First-principles data

- Rb2ScSbSe4 (P2/m): HSE06 hybrid DFT cell volume per atom 29.2 A^3/atom
- RbNaAg2Se2 (C2/m): r2SCAN meta-GGA cell volume per atom 34.0 A^3/atom
- cubic Cr3Co (Pm-3n): r2SCAN meta-GGA (remark: doubtful) cell volume per atom 11.2 A^3/atom
- Pd2B (Pnnm), +2.25% biaxial strain in the (001) plane: DFT (PBEsol) cell volume per atom 12.7 A^3/atom; vs measured: unstrained Pd2B (Pnnm): volume 12.47 Å³/atom (diffraction)
- tetradymite (Bi2Te2S) (R-3m): r²SCAN+D3(BJ) cell volume per atom 31.8 A^3/atom; vs measured: volume 32.29 Å³/atom (diffraction)
- tetragonal Ni9ZnP2 (P4/mmm): r2SCAN meta-GGA cell volume per atom 10.5 A^3/atom
- C34H22S4 (C2/m): r²SCAN+D3(BJ) cell volume per atom 10.7 A^3/atom; vs measured: volume 11.16 Å³/atom (150 K, diffraction)
- delta-WC, under uniaxial strain of -2.4% in the [1-100] direction: PET-MAD-S 1.6 (machine-learned potential) cell volume per atom 10.4 A^3/atom; vs measured: unstrained WC (P-6m2): volume 10.32 Å³/atom (diffraction)
- Ag2CuSiSe4 (I-42m): optPBE-vdW cell volume per atom 24.4 A^3/atom
- cubic Sc2Ni6B (Fm-3m): SevenNet-0 (machine-learned potential) cell volume per atom 12.0 A^3/atom
- β1-Cu3Al (Fm-3m), under uniaxial strain of -0.5% in the [111] direction: EAM (force field) cell volume per atom 11.2 A^3/atom
- monoclinic Ti5Co2 (C2/c): HSE06 hybrid DFT cell volume per atom 15.1 A^3/atom
- Cu2GeSe3 (Fdd2), at 6 GPa: DFT (PBEsol) cell volume per atom 19.8 A^3/atom; vs measured: Cu2GeSe3 (Cc) at ambient pressure: volume 21.48 Å³/atom (293 K, diffraction)
- trigonal Cd2Be4Se3Te3 (P3m1), +1.6% equibiaxial strain in (0001): HSE06 hybrid DFT cell volume per atom 24.0 A^3/atom
- cubic TiAuNiGa (F-43m): r2SCAN meta-GGA cell volume per atom 14.6 A^3/atom
- triclinic Ag3BiO4 (P1): DFT (PBEsol) cell volume per atom 14.4 A^3/atom